Computed values

Task: estimate the r2SCAN result for rock-salt columbium carbide in Fm-3m, no. 225.
Answer: mean atomic volume 11 Å³ per atom
In experiments on NbC (Fm-3m), the volume is 11.16 Å³/atom (diffraction).

Q: What does r2SCAN give for CsHf3Bi4Sb in P6/mmm?
A: The mean atomic volume is 34 Å³ per atom.

Q: What does r²SCANh give for Bi2 O9 Ti3 in C2/c, no. 15?
A: The mean atomic volume is 12 Å³ per atom.

Q: What does r2SCAN give for C2 Ca1 Hf3 N2 in P6_3/mmc, no. 194?
A: The mean atomic volume is 13 Å³ per atom.

Q: What does r²SCAN+rVV10 give for Co1 Mo1 N3 in R-3, no. 148?
A: The mean atomic volume is 10 Å³ per atom.

Task: estimate the optB86b-vdW result for PdPb3Bi2 in I4/mcm.
Answer: mean atomic volume 29 Å³ per atom

Q: What does r2SCAN give for Au1 Ba2 Sn16 in Fd-3m, no. 227?
A: The mean atomic volume is 37 Å³ per atom.

Q: What does r2SCAN give for MgNiO2 in R-3m?
A: The mean atomic volume is 9 Å³ per atom.

Q: What does HSE06 give for Be2 S4 Si1 in I-42m, no. 121?
A: The mean atomic volume is 17 Å³ per atom.

Q: What does PBEsol give for Re5RuB2 in Amm2?
A: The mean atomic volume is 12 Å³ per atom.

Task: estimate the r2SCAN result for lanthanum orthoniobate (LaNbO4) in P2_1, no. 4.
Answer: mean atomic volume 14 Å³ per atom
Measurements on LaNbO4 (C2/c) find a volume of 13.95 Å³/atom (diffraction).

Q: What does r²SCAN+U give for triclinic bismuth nickel oxide?
A: The mean atomic volume is 12 Å³ per atom.

Task: estimate the r2SCAN result for Hf1 O4 Sr2 in Pbam, no. 55.
Answer: mean atomic volume 15 Å³ per atom

Task: estimate the r2SCAN result for Ga1 Pb2 Rh3 in P6/mmm, no. 191.
Answer: mean atomic volume 20 Å³ per atom

Q: What does r2SCAN give for Cd2 La1 in P6/mmm, no. 191?
A: The mean atomic volume is 27 Å³ per atom.

Task: estimate the r2SCAN result for Ag1 Al3 Cs2 Te6 in C2/c, no. 15.
Answer: mean atomic volume 37 Å³ per atom